First-principles data

We ran HSE06 on Tl3SbS3 (space group R3m) and found that its theoretical band gap is 1.65 eV. As measured, it has a band gap of 1.48 eV (direct). We ran r2SCAN on NiSi (space group Fm-3m, cubic) and found that its volume is 13.0 Å³ per atom. Measurements on NiSi (Pnma) find a volume of 12.09 Å³/atom (diffraction). When MnCo3 (space group P4/mmm, tetragonal) is calculated with PET-OMat-S (machine-learned potential), the shear modulus (Hill average) is 74.17 GPa, the Young's modulus (Hill average) is 190.8 GPa, the elastic constant C11 is 194.7 GPa, the elastic constant C12 is 128.6 GPa, the elastic constant C13 is 125.1 GPa and the elastic constant C33 is 189.6 GPa. When PbWS4 (space group I41/a) is calculated with PBEsol (remark: doubtful), the hole mass (harmonic mean over directions) is 0.908 m_e. We ran r2SCAN on Hf3SiO8 (space group P2/m) (at 10 GPa) and found that its mean electron effective mass is 0.65 electron masses. We ran r2SCAN on spinel MgCr2S4 and found that its lattice constant a is 10.17 Å, its density is 3.239 g/cm³ and its mean distance to the nearest neighbour is 2.422 Å. As measured, MgCr2S4 (Fd-3m) has a = 10.09 Å (powder XRD). When Pb4As2S5Te2 (space group R-3m) is calculated with rev-vdW-DF2 (remark: doubtful: the gap is so narrow that the bands may be inverted), the hole mass (harmonic mean over directions) is 0.125 m_e. When HgCdSe2 (space group P3m1, trigonal) is calculated with r2SCAN, the elastic constant C33 is 80.29 GPa, the elastic constant C44 is 11.61 GPa, the Poisson's ratio (Hill average) is 0.375, the longitudinal speed of sound in a polycrystal is 3.218 km/s, the transverse speed of sound in a polycrystal is 1.438 km/s and the elastic Debye temperature is 156.7 K. When SrAl2ZrO6 (space group Imm2, orthorhombic) (+1.6% biaxial strain in the (001) plane, other dimensions held) is calculated with RPBE, the hole mass (harmonic mean over directions) is 1.270 m_e. We ran PBE on NbMo (space group Pm-3m, cubic) and found that its transverse speed of sound in a polycrystal is 2.932 km/s and its elastic Debye temperature is 382.0 K. In experiments on Nb0.5Mo0.5 (alloy, bcc, Im-3m), the Debye temperature is 380 K (calorimetric). We ran r2SCAN on Ge2SbScTe5 (space group P3m1, trigonal) and found that its mean electron effective mass is 0.19 electron masses. We ran Stillinger-Weber (force field) on Cd3STe2 (space group Cm, monoclinic) (-2.4% biaxial strain in the (001) plane) and found that its volume is 29.8 Å³ per atom. We ran PBE on baddeleyite TiO2 (at 7.5 GPa) and found that its theoretical band gap is 2.20 eV. When TiO2 (phase not stated) at ambient pressure is measured, the band gap is 3.0 eV (bulk). We ran PBE on W2In2PC (space group Amm2, orthorhombic) (remark: doubtful: it includes the strain energy of another functional's geometry) and found that its formation energy is 0.25 eV per atom. We ran MACE-MPA-0 (machine-learned potential) on TaMnB4 (space group R3m, rhombohedral) (+2% biaxial strain in the (0001) plane) and found that its energy relative to the unstrained cell is 12.33 meV/atom and its mean in-plane stress, positive in tension is 10.97 GPa. We ran PBEsol on InAl2Sb2As (space group P3m1, trigonal) and found that its formation energy is -0.15 eV per atom. We ran r2SCAN on HfCrO4 (space group P21/c, monoclinic) and found that its net magnetic moment is 0.33 μB per atom. When LaCeH6 (space group R-3m, rhombohedral) is calculated with PBE, the volume is 10.4 Å³ per atom. When Zr2N2O (space group I4/mmm, tetragonal) is calculated with GW (G0W0 from PBEsol), the theoretical band gap is 2.70 eV. We ran SCAN on an atomically thin sheet of AlN and found that its ionization potential is 5.57 eV. We ran GFN1-xTB (tight binding) on zincblende SnGe and found that its volume is 28.3 Å³ per atom. When Li2AgCd (space group F-43m) is calculated with rev-vdW-DF2, the density of states within about 0.2 eV of the Fermi level is 0.375 states/eV per atom and the mean Fermi velocity is 9.095 10⁵ m/s. When MgSc2GeO6 (space group P21/c, monoclinic) (at 15 GPa) is calculated with r2SCAN, the static dielectric constant is 16.6. We ran PBE on SnSiO4 (space group P2, monoclinic) (+0.8% biaxial strain in the (100) plane) and found that its volume is 14.8 Å³ per atom. When TiSn2Se6 (space group C2/m, monoclinic) is calculated with PBE+D3(BJ), the volume is 23.9 Å³ per atom. We ran PBEsol on GeSi4 (space group R3m) (+3.38% shear strain between [11-20] and [1-100]) and found that its energy relative to the unstrained cell is 4.653 meV/atom and its shear stress is 2.147 GPa. We ran PBEsol on YNbO4 (space group P-4m2, tetragonal) (at 4 GPa) and found that its theoretical band gap is 1.65 eV. In experiments on YNbO4 (C2/c) at ambient pressure, the band gap is 4.4 eV (transmittance). We ran PBEsol on MgSnZn2O4 (space group P-42m, tetragonal) (+1.6% uniaxial strain along [001]) and found that its theoretical smallest direct gap is 0.887 eV. We ran SevenNet-0 (machine-learned potential) on PdNiSi2 (space group Pmn21, orthorhombic) (-1.5% uniaxial strain along [010]) (remark: doubtful: it relaxed to a cell whose proportions differ from the given one's by over 8%) and found that its volume is 13.5 Å³ per atom. When cubic perovskite LaAlO3 (+1.5% biaxial strain in the (001) plane) is calculated with BLYP+D4, the energy relative to the unstrained cell is 5.363 meV/atom and the mean in-plane stress, positive in tension is 5.086 GPa. When Sr3Rh2O7 (space group I4/mmm) is calculated with MACE-MPA-0 (machine-learned potential), the volume is 13.6 Å³ per atom. We ran PBEsol on Sc2LuAlO6 (space group P-6m2, hexagonal) (+1.5% uniaxial strain along [0001]) and found that its mean electron effective mass is 0.58 electron masses.